Calculated properties

Formula  Space group  Case  experimental value  Functional  Remark  Magnetic moment per atom [Bohr magnetons per atom]
TaPd2Ni  P4/mmm  -2.4% biaxial strain in the (001) plane  -  DFT-r2SCAN  -  0.20
Fe3 V1 Zr2  R-3m  at a pressure of 4 GPa  -  DFT (LDA)  doubtful: the result may owe much to the strain of another method's geometry  0.47
dicobalt silicide  P-62m  -  -  DFT (LDA)  -  0.45
WFe4  I4/mmm  -  -  DFT (LDA)  -  1.64
Co2 Cu2 Ni1 Pt1  P4/mmm  -  -  DFT-r2SCAN  -  0.75
Fe5Ni  P4/mmm  -3% uniaxial strain along [001]  -  DFT-HSE06  not the ground state  2.70
Mn1 O1 Zr3  Pm-3m  -  -  PBEsol+SOC  -  0.55
Co2IrZn  P4/mmm  -  -  PBEsol+SOC  -  0.96
Mg1 Mn3 Se1 Te3  C2  -  -  DFT-HSE06  -  0.00
VPtSi  Pnma  -  -  DFT-r2SCAN  not the ground state  0.35
Al1 Au1 Mn1 Ru1  F-43m  -  -  r2SCAN+SOC  -  1.22
Cu1 In2 Sc3  P4/mmm  -  -  HSE12  -  0.06
Al1 As4 Ga1 In1 V1  Pm  uniaxially strained by +2.4% along [100]  -  r2SCAN+D3(BJ)  -  0.25
Mn2InSbO6  R3  on the lattice of Mg2InSbO6  -  DFT (LDA)  -  1.00
Cu2 Ge1 Mn1 Se3 Te1  Cm  -  -  vdW-DF  -  0.61
S2 Te2 Ti1 W1  P-6m2  uniaxially strained by +2% along [11-20]  -  r2SCAN+rVV10  -  0.03
L21 MnCo2Ge  -  -  saturation moment per atom 1.272 μB (polycrystal, saturation magnetisation from M-H loops at 5 K)  HISS  -  1.97
L12 MnPt3  Pm-3m  -1% biaxial strain in the (111) plane  MnPt3 (Pm-3m): net moment 1.01 μB/atom (give or take 0.08, on a bulk sample)  DFT-PBEsol  -  1.04
Gd2 Ni2 Sn1  Immm  -  -  DFT-PBEsol  -  2.85
Mn4 S3 Se1  Cm  constrained to the Cd4S3Se lattice  -  DFT-r2SCAN  -  2.50
Ba2 Mn1 O6 Te1  Fm-3m  (001) in-plane biaxial strain of +0.75%  -  DFT-PBEsol  not the ground state  0.50
V1 W1 Zr2  R-3m  -  -  DFT-r2SCAN  -  0.00
MgSm2Y  P4mm  -  -  DFT-PBEsol  -  3.29
Mn1 Sn1 Sr1  P4/nmm  -  -  DFT-r2SCAN  -  0.00